DFT results

At the WC level, the (11-20) surface of CrPtTe2 [P-3m1] (6.2 Å film) shows a magnetic moment per atom of 0.84 μ_B/atom.
According to DFT (PBE), a (110) slab of Ni5 Pt1 [Pmmm, #47] (8.4-Å-thick slab) has a magnetic moment per atom of 0.64 μ_B/atom.
At the DFT (PBEsol) level, a (001) thin film of Fe2 Ni3 (film thickness ~13 Å, {110}-oriented with respect to the parent cubic axes) shows a magnetic moment per atom of 1.50 μ_B/atom.
According to DFT (r2SCAN), the (110) surface of CoNiCu [I4mm] (8.8 Å film) has a magnetic moment per atom of 0.86 μ_B/atom.
According to DFT (PBEsol), the (10-11) surface of HfFe6Ge6 [P6/mmm] (3.8 Å film) (remark: not the ground state) has a magnetic moment per atom of 0.76 μ_B/atom.
At the PBE+U level, Hg1 K1 Ni1 O4 Rb3 [Amm2, #38] shows a magnetic moment per atom of 0.20 μ_B/atom.
At the hybrid DFT (HSE06) level, a (001) slab of α-Sr2VO4 [I4/mmm, #139] (12.6-Å-thick slab) shows a magnetic moment per atom of 0.14 μ_B/atom.
According to WC, a (001) slab of rutile-type CrO2 (7.2-Å-thick slab) has a magnetic moment per atom of 0.67 μ_B/atom.
At the PBE+U level, BiSbCr2O6 [R3] shows a magnetic moment per atom of 0.60 μ_B/atom.
According to DFT (PBEsol), a (010) slab of Co1 Fe2 [Fmmm, #69] (7.9-Å-thick slab) has a magnetic moment per atom of 2.32 μ_B/atom.
At the DFT (PBE) level, a (001) slab of Ni3 Pd2 [Immm, #71] (20.3-Å-thick slab) shows a magnetic moment per atom of 0.57 μ_B/atom.
At the DFT (LDA) level, a (010) slab of Cr1 Li2 O3 [Cc, #9] (4.2-Å-thick slab) shows a magnetic moment per atom of 0.33 μ_B/atom.
At the DFT (PBEsol) level, the (101) surface of CaCo2As2 [I4/mmm] (3.7 Å film) shows a magnetic moment per atom of 0.00 μ_B/atom.
At the DFT (PBE) level, Co3Al [Pm-3m] shows a magnetic moment per atom of 0.95 μ_B/atom.
According to DFT (PBE), a (111) film of Ni (about 10 Å thick, with Ag for the outermost Ni) has a magnetic moment per atom of 0.34 μ_B/atom.
At the vdW-DF-C09 level, a (100) slab of As1 Fe1 Li1 [P4/nmm, #129] (5.7-Å-thick slab) shows a magnetic moment per atom of 0.57 μ_B/atom.
At the DFT (PBE) level, a (11-20) slab of Ir1 Ni3 [R-3m, #166] (6.5-Å-thick slab) shows a magnetic moment per atom of 0.57 μ_B/atom.
According to PW91, a (10-11) slab of Al4 Co1 [R-3m, #166] (9.8-Å-thick slab) has a magnetic moment per atom of 0.10 μ_B/atom.
At the DFT (PBEsol) level, a (010) slab of Cu2 Ni1 Pt1 [Cm, #8] (4.0-Å-thick slab) shows a magnetic moment per atom of 0.23 μ_B/atom.
At the DFT (PBE) level, NiFe [C2/m] shows a magnetic moment per atom of 1.62 μ_B/atom. Experimentally, Fe0.5Ni0.5 (alloy, Fm-3m) has a saturation moment per atom of 1.69 μB (experimental value quoted from Swartzendruber et al.).
At the BLYP level, a (10-10) slab of NiAs-type CrSe (13.1-Å-thick slab) (remark: not the ground state) shows a magnetic moment per atom of 1.98 μ_B/atom.
According to LDA+U, an isolated sheet of Br2 Cr1 Ga1 S2 [Pmm2, #25] (1 monolayer) has a magnetic moment per atom of 0.50 μ_B/atom.
At the DFT (LDA) level, a (110) thin film of Ni2 Pt1 (slab thickness ca. 8 Å, Miller indices {100} in the underlying cubic lattice, Fe substitution at the outermost Pt positions) shows a magnetic moment per atom of 0.97 μ_B/atom.
At the DFT (LDA) level, 2H-BaCoO3 [P6_3/mmc, #194] shows a magnetic moment per atom of 0.20 μ_B/atom.